HISS predicts that UAl2 (space group Fd-3m) (remark: doubtful: the cells may be in different spin or electronic states, so their differences needn't come from the stated change) has a density of states within about 0.4 eV of the Fermi level of 0.332 states/eV per atom, a spin polarisation near the Fermi level of -14.49 % and a largest spin moment on one atom of 2.527 μB. mBEEF predicts that B2 FeAl has a density of states within about 0.4 eV of the Fermi level of 1.039 states/eV per atom, a spin polarisation near the Fermi level of -72.40 % and a largest spin moment on one atom of 0.665 μB. When FeAl (Pm-3m) is measured, the ordered moment is 0 μB (for Fe). DFT (r2SCAN) predicts that VReCoPt (space group P2/m) has a density of states within about 0.4 eV of the Fermi level of 0.719 states/eV per atom, a shear modulus (Hill average) of 160.0 GPa, a Young's modulus (Hill average) of 407.7 GPa, a Poisson's ratio (Hill average) of 0.274, a longitudinal speed of sound in a polycrystal of 5.745 km/s and a transverse speed of sound in a polycrystal of 3.205 km/s. DFT (PBEsol) gives gamma-ZrH (space group P42/mmc) a density of states within about 0.4 eV of the Fermi level of 0.556 states/eV per atom. r2SCAN+rVV10 gives SrMg6Ga2 (space group P4/mmm) a density of states within about 0.4 eV of the Fermi level of 0.367 states/eV per atom. vdW-DF2 predicts that a silicon dopant on an aluminum site (site 1 of 4) in Ga4Al4N7As (space group Cm) (1 in 8) has a density of states within about 0.4 eV of the Fermi level of 0.097 states/eV per atom. hybrid DFT (HSE06) gives a neutral molybdenum vacancy (site 2 of 3) in VMo3Ga2C2 (space group P3m1) (32-atom cell) (remark: doubtful: the average over energy may be far from the value at the Fermi level itself, and can even change the other way) a density of states within about 0.4 eV of the Fermi level of 0.419 states/eV per atom. mBEEF predicts that Pb substituting for Ga in CaRh3Ga2 (space group P6/mmm) (1 in 12) has a density of states within about 0.4 eV of the Fermi level of 0.537 states/eV per atom. optPBE-vdW gives a strontium dopant on a tantalum site (site 3 of 3) in 4H(a)-TaSe2 (1 in 16) a density of states within about 0.4 eV of the Fermi level of 0.634 states/eV per atom. DFT (r2SCAN) predicts that a zinc dopant on a gallium site in cubic Mo4GaSe8 (1 in 4) has a density of states within about 0.4 eV of the Fermi level of 0.403 states/eV per atom, a spin polarisation near the Fermi level of -38.08 %, a net spin moment of the cell of 5 μB and a largest spin moment on one atom of 0.284 μB. MS-PBEl gives an oxygen dopant on a nitrogen site (next to 2 Mg, 3 Nb and 1 Sc) in MgScNb2N4 (space group P2/m) (1 in 16) (remark: doubtful: the cells may differ in a second way, such as a distortion that only some of them made, so their differences needn't come from the stated change) a density of states within about 0.4 eV of the Fermi level of 0.211 states/eV per atom. hybrid DFT (HSE06) gives a niobium dopant on a hafnium site (6-fold site) in Hf3Si2 (space group P4/mbm) (4.17% Nb) a density of states within about 0.4 eV of the Fermi level of 0.490 states/eV per atom.